{"formula": "MoS2 (molybdenum(IV) sulfide)", "sg": "R-3m, no. 166", "xc": "r2SCAN+rVV10", "remark": "without LO-TO splitting", "highest optical phonon frequency at Γ [cm^-1]": 401, "expt.": "MoS2 (P63/mmc): highest zone-centre phonon 470 cm⁻¹ (300 K, infrared reflectivity)"}
{"formula": "CaPdF6", "sg": "Fm-3m", "xc": "HSE12s", "calculated lowest direct bandgap [eV]": 5.202, "GH [GPa]": 24.18, "E_Hill [GPa]": 64.19, "C11 [GPa]": 156.9, "C12 [GPa]": 14.46, "C44 [GPa]": 9.31}
{"formula": "Fr2NaInF6", "sg": "Fm-3m", "xc": "r2SCAN meta-GGA", "calculated lowest direct bandgap [eV]": 6.080}
{"formula": "Nb2ZrTiN4", "sg": "P3m1, no. 156", "xc": "DFT (PBEsol)", "remark": "without LO-TO splitting", "highest optical phonon frequency at Γ [cm^-1]": 671}
{"formula": "Ba2AuAs", "sg": "Fm-3m", "xc": "r2SCAN meta-GGA", "remark": "without LO-TO splitting", "highest optical phonon frequency at Γ [cm^-1]": 102}
{"formula": "Ga4N3As", "sg": "P3m1, no. 156", "xc": "HSE06 hybrid DFT", "atomic volume [Å^3/atom]": 13.8}
{"formula": "BePb3S4", "sg": "I-42m, no. 121", "xc": "DFT (PBEsol)", "orientationally averaged effective hole mass (harmonic average) [mₑ]": 0.484}
{"formula": "MgHgS2", "sg": "C2/m, no. 12", "xc": "r2SCAN meta-GGA", "static k value": 8.1}